Computed values

When a sheet of SnSeTe (two layers, parallel, Te over Te) is calculated with DFT (PBE), the density of states N(E) averaged over approximately E_F ± 0.2 eV is 0.292 states/eV per atom. When an ultrathin sheet of ordered In0.5Ga0.5Se (parallel-stacked bilayer, Se on top of In) is calculated with PBE+D3(BJ) (remark: doubtful), the E_vac − E_CBM is 4.7 eV. We ran PBEsol+D3(BJ) on an ultrathin sheet of ordered InSe0.5S0.5 (remark: doubtful) and found that its valence band maximum below the vacuum level is 6.1 eV. When Ge2N2O in Cmc2_1 is calculated with DFT (PBE), the calculated VBM–CBM gap is 2.9 eV. When La4Sb2F4BrCl in Pmm2 (1/1 superlattice) is calculated with SevenNet-0 (machine-learned potential), the heat of formation is -2.7 eV atom⁻¹. When ScGaO3 in P6_3/mmc is calculated with MACE-MPA-0 (machine-learned potential), the volume is 11 Å3/atom. We ran MACE-MPA-0 (machine-learned potential) on NbVO4 in Pmn2_1 (2/2 superlattice) and found that its polycrystalline shear modulus in the Voigt-Reuss-Hill approximation is 60.28 GPa, its E_VRH is 158.7 GPa, its Poisson's ratio ν_H in the Hill approximation is 0.317, its v_L (polycrystal) is 6.761 km/s, its isotropic aggregate V_S is 3.503 km/s and its elastic Debye temperature θ_D is 514.1 K. We ran PBE+D3(BJ) on AlVSe4 in P2/m and found that its net spin moment is 0.1 Bohr magnetons per atom. We ran HSE03 on an ultrathin sheet of WSeTe (double layer, 180° relative rotation, Se facing a hollow of the other layer) and found that its calculated direct gap E_g,dir is 1.034 eV. We ran HSEsol on ordered In0.5Al0.5P in Pmc2_1 and found that its calculated VBM–CBM gap is 2.1 eV. As measured, In0.5Al0.5P (alloy, F-43m) has a smallest direct gap of 2.69 eV (film, 5 K). When an ultrathin sheet of ZnIn2S4 (untwisted bilayer, S over a subsurface S site of the other layer) is calculated with PBE+D3(BJ) (remark: doubtful), the vacuum work function is 6.8 eV. When ordered K0.5Na0.5Ta0.5Nb0.5O3 in R3 (1/1 superlattice) is calculated with RPBE (remark: doubtful), the direction-averaged hole mass m_h (harmonic mean) is 1.750 m_0. When Li2MgAg in P4/mmm (1/1 superlattice) is calculated with DFT (PBEsol), the heat of formation is -0.1 eV atom⁻¹. When a sheet of WS2 (two layers, turned 180°, S over W) is calculated with HSE06@PBE, the valence band maximum below the vacuum level is 5.5 eV. We ran GLLB-SC on cubic GaP and found that its direction-averaged hole mass m_h (harmonic mean) is 0.230 m_0. Experiment gives GaP (F-43m) a hole mass of 0.5 m_e (zincblende, 300 K). We ran DFT (PBEsol) on Ag2PdSn in Pmn2_1 and found that its heat of formation is -0.2 eV atom⁻¹.